Crystal  Space group  experiment  Theory  Remark  Formation enthalpy [eV/atom]
BaO6SnSrTi  F-43m, cubic  -  DFT-PBEsol  -  -2.77
CoTi  Pm-3m, cubic  formation enthalpy = -82.6 kJ/mol (298 K, direct synthesis calorimetry)  DFT (LDA)  doubtful: it includes the strain energy of another functional's geometry  -0.42
La2LuO6Y  P3m1, trigonal  -  DFT-PBE  -  -3.46
Co2Ge2NiSi  P3m1, trigonal  -  DFT (r2SCAN)  doubtful: it includes the strain energy of another functional's geometry  0.01
CuGaO2  P3m1, trigonal  -  PBE+D3  -  -1.06
rhombohedral perovskite AlLaO3  -  formation enthalpy = -3588 kJ/mol for La2Al2O6 (298 K)  DFT (LDA)  doubtful: it includes the strain energy of another functional's geometry  -3.71
Au4CdNa2S4  Ibam, orthorhombic  -  vdW-DF-cx  -  -0.50
C3GePb4  P3m1, trigonal  -  rVV10  -  1.23
Mg5Se6Zn  Cmmm, orthorhombic  -  DFT-PBE  doubtful: it includes the strain energy of another functional's geometry  -1.09
F4IK  I4/mcm, tetragonal  -  DFT-PBEsol  -  -2.03
ordered In0.5Ga0.5Se0.5Te0.5  Cm, monoclinic  -  PET-MAD-S 1.6 (machine-learned potential)  doubtful: it includes the strain energy of another functional's geometry  -0.46
La2SbO2  I4/mmm  -  r2SCAN+rVV10  doubtful: it includes the strain energy of another functional's geometry  -3.03
BCaNi6Zr  P4mm, tetragonal  -  PET-OMat-S (machine-learned potential)  -  -0.31
GaP2Rb3  C2/c, monoclinic  -  DFT-PBE  -  -0.37
orthorhombic PdSi  -  formation enthalpy = -57.8 kJ/mol  DFT (LDA)  -  -0.62
GeTiO3  Pm-3m  -  DFT-PBE  -  -2.00